First-principles data

AlBiGaLiMgPb [Pm]; DFT-r2SCAN; volume per atom: 24.2 Å³ per atom
CrGe2Zr2 [P4/mbm]; DFT-r2SCAN; volume per atom: 18.1 Å³ per atom
BiIn3Te6 [P21/m]; r²SCAN+rVV10; volume per atom: 36.6 Å³ per atom
BaSb2Sn2 [R-3m]; r²SCAN+rVV10; volume per atom: 34.0 Å³ per atom
Li4NbO5 [P1]; DFT-r2SCAN; volume per atom: 9.6 Å³ per atom
CoMn3P3 [Pm]; r²SCAN+rVV10; volume per atom: 12.4 Å³ per atom
NiHf(BO3)2 [R-3]; r²SCAN+U; volume per atom: 9.7 Å³ per atom
Bi3NiO6 [P-1]; r²SCAN+U+rVV10; volume per atom: 15.2 Å³ per atom
BiSbSe3 [P21/m]; r²SCAN+rVV10; volume per atom: 29.4 Å³ per atom
N2TaZn [R3m]; DFT-r2SCAN; volume per atom: 12.4 Å³ per atom
AuFePd2 [I4/mmm]; DFT-r2SCAN; volume per atom: 15.0 Å³ per atom
GeH2MgO4 [P21]; HSE06+D3; volume per atom: 7.7 Å³ per atom
pyrochlore Ca2O7Os2; DFT-r2SCAN; volume per atom: 12.2 Å³ per atom [lab value: Ca2O7Os2 (Imma): volume = 12.22 Å³/atom (diffraction)]
Co3TiS5 [I-4]; r²SCAN+rVV10; volume per atom: 16.3 Å³ per atom
PdGeO3 [R-3], no spin; DFT-r2SCAN; volume per atom: 18.1 Å³ per atom
Mo2O7Zn [P1]; DFT-r2SCAN; volume per atom: 12.9 Å³ per atom
In2MoO5 [Cc]; r²SCAN+U; volume per atom: 12.6 Å³ per atom
Al2Sn3N4 [P3m1]; r²SCAN+rVV10; volume per atom: 16.9 Å³ per atom
BiLiS2 [P-3m1]; r²SCAN+rVV10; volume per atom: 21.5 Å³ per atom
MoNaO5Sc [Pna21], nonmagnetic calculation; DFT-r2SCAN; volume per atom: 14.1 Å³ per atom
AuLi2Sb [F-43m]; r²SCAN+rVV10; volume per atom: 17.4 Å³ per atom [lab value: volume = 16.71 Å³/atom (diffraction)]
PSr4Ta [P-3m1]; DFT-r2SCAN; volume per atom: 43.8 Å³ per atom
Ge3Sc [Cmmm]; DFT-r2SCAN; volume per atom: 18.5 Å³ per atom
In5Mg3Ru2 [C2/m], nonmagnetic calculation; DFT-r2SCAN; volume per atom: 23.9 Å³ per atom